DFT results

Calculations on Bi2Sn2O5 (P-4m2) with r2SCAN+rVV10 yield a volume of 17.2 Å^3/atom. With r2SCAN+U, we obtain for BeMn2F6 (C2/c) a volume of 11.4 Å^3/atom. Calculations on Pt2IrO6 (P2/m) with DFT-r2SCAN yield a volume of 10.7 Å^3/atom. With r2SCAN+rVV10, we obtain for BiBrHg₃Se₄ (P6₃mc) a volume of 28.3 Å^3/atom. Calculations on Al₃CoFe (P3m1) with DFT-r2SCAN yield a volume of 14.1 Å^3/atom. With r2SCAN+rVV10, we obtain for arsenic pentoxide (As₂O₅) (C2/c) a volume of 10.8 Å^3/atom. In experiments on As2O5 (P212121), the volume is 12.07 Å³/atom (diffraction). With DFT-HSE06, we obtain for Al₅La₄O₁₈OsSr₂ (P3̄) a volume of 11.0 Å^3/atom. Calculations on B₂Co₁₃Y₃ (P6/mmm) with DFT-r2SCAN yield a volume of 12.8 Å^3/atom. Calculations on Fe₂Ga₂O₈V (Cm) with r2SCAN+U yield a volume of 11.3 Å^3/atom. Calculations on CuIn5S8 (F-43m) with r2SCAN+rVV10 yield a volume of 21.8 Å^3/atom. With r2SCAN+rVV10, we obtain for Cl₇SbZn (P1̄) a volume of 25.2 Å^3/atom. Calculations on HfO₁₁Sc₂Si₃ (Pn3̄) with DFT-r2SCAN yield a volume of 9.0 Å^3/atom. Calculations on Be3P2 (P63/mmc) with DFT-r2SCAN yield a volume of 13.7 Å^3/atom. Calculations on NiBe2 (P63/mmc) with DFT-r2SCAN yield a volume of 8.3 Å^3/atom. Calculations on RhRu₃ (Pm3̄m) with DFT-r2SCAN yield a volume of 13.6 Å^3/atom. Calculations on O₂₄Re₅V₅ (C2) with DFT-HSE06 yield a volume of 16.4 Å^3/atom.